Q: What does PET-OMat-S (machine-learned potential) give for trigonal ordered Cd₀.₂₅Hg₀.₂₅Zn₀.₅S (#156)?
A: The bulk modulus B is 58 GPa.

Q: What does LAK give for the neutral boron interstitial in monoclinic ZrAl₃ (#12) (32 atoms per supercell)?
A: The average DOS within approximately ±0.4 eV of the Fermi level is 0.284 states/eV per atom.

Task: estimate the HSE result for HfTiGe2O8 (Immm) (remark: doubtful: it includes the strain energy of another functional's geometry).
Answer: ΔH_mix relative to HfGeO₄ (Cmmm) and TiGeO₄ (Cmmm) 5.576 meV per atom

Q: What does LDA give for triclinic In₂Ga₃AlAs₃P₃ (#1)?
A: The formation energy per atom is -0.3 eV atom⁻¹.

Q: What does GGA-PBEsol give for the (10-11) surface of NiCu4 (R-3m) (8.6 Å film)?
A: The E_surf is 2.0 J/m^2.

Q: What does PET-MAD-S 1.6 (machine-learned potential) give for monoclinic Zr₂TiNbN₄ (0 1 0) (#12) (6.3 Å thin film)?
A: The E_surf is 2.7 J/m^2.

Task: estimate the r²SCAN result for a sheet of hexagonal NbO₂ (#194) (layer count 1).
Answer: computed band gap 0.0 eV
As measured, bulk NbO2 (I41/a) has a band gap of 0.88 eV.

Q: What does GGA-PBEsol give for Al4AsP3O16 (I-4)?
A: The ρ is 2.333 g/cm³, the average nearest-neighbor distance is 1.611 angstrom, the lattice parameter a is 7.117 angstrom, the cell length c is 14.95 angstrom, the avg. distance from As to its 4 NNs is 1.697 angstrom and the avg. distance from P to its 4 NNs is 1.545 angstrom.

Q: What does r²SCAN give for cubic ordered Ta₀.₇₅Nb₀.₂₅ (#225) (remark: doubtful: it includes the strain energy of another functional's geometry)?
A: The alloy formation energy referenced to the Im3̄m phases of niobium and tantalum is 2.840 meV per atom.

Task: estimate the r²SCAN result for tetragonal VIr₃ (1 0 0) (#139) (3.8 Å thin film) (remark: doubtful).
Answer: average DOS within approximately ±0.2 eV of the Fermi level 1.013 states/eV per atom

Q: What does SevenNet-l3i5 (machine-learned potential) give for Sc2AlInN4 (Cm)?
A: The cell volume per atom is 11 Å^3/atom.

Q: What does PET-MAD-S 1.6 (machine-learned potential) give for orthorhombic ordered PdGe₀.₅Si₀.₅ (#26)?
A: The cell volume per atom is 15 Å^3/atom.

Task: estimate the PBE+D3(BJ) result for rocksalt AlAs (0 0 1) (8.0 Å thin film).
Answer: average DOS within approximately ±0.2 eV of the Fermi level 0.542 states/eV per atom

Q: What does r²SCAN give for alpha-Sn (#227)?
A: The cell volume per atom is 35 Å^3/atom.
When Sn (Fd-3m) is measured, the volume is 34.19 Å³/atom (diffraction).

Task: estimate the r2SCAN+rVV10 result for a (11-20) film of TlBiTe₂ (around 11 angstroms thick, outermost bismuth swapped out for antimony) (remark: doubtful: the gap is so narrow that the bands may be crossed or inverted).
Answer: computed band gap 0.1 eV

Q: What does LDA give for orthorhombic ordered WGe₀.₅Si₁.₅ (0 1 0) (#38) (6.9 Å thin film)?
A: The average DOS within approximately ±0.2 eV of the Fermi level is 0.666 states/eV per atom.

Task: estimate the rVV10 result for an aluminum-on-silicon substitution (site 2 of 7) in monoclinic Ge₅Si₇ (#8) (x_Al = 14.3%).
Answer: computed HOMO-LUMO gap 0.000 eV

Task: estimate the GGA-PBE result for monoclinic TaV₄ (1 1 0) (#12) (12.2 Å thin film).
Answer: average DOS within approximately ±0.2 eV of the Fermi level 1.522 states/eV per atom

Task: estimate the PW91 result for cubic Hf₄CN₃ (#221).
Answer: average DOS within approximately ±0.4 eV of the Fermi level 0.250 states/eV per atom

Task: estimate the GGA-PBEsol result for β-Ga₂O₃ (0 0 1) (#12) (11.3 Å thin film).
Answer: E_surf 1.2 J/m^2

Task: estimate the CHGNet 0.3.0 (machine-learned potential) result for the (11-20) surface of SnGeSTe (R3m) (6.2 Å film).
Answer: E_surf 0.1 J/m^2

Task: estimate the GGA-PBEsol result for Sn5SiGe6 (P3m1).
Answer: formation energy per atom 0.1 eV atom⁻¹

Task: estimate the GGA-PBE result for monoclinic NaOH (0 1 0) (#11) (10.1 Å thin film).
Answer: IP 4.0 eV

Task: estimate the PET-MAD-S 1.6 (machine-learned potential) result for alpha-cristobalite SiO₂ (0 0 1) (6.8 Å thin film).
Answer: E_surf 2.2 J/m^2
In experiments on SiO2 (phase not stated), the mean surface energy is 0.287 J/m².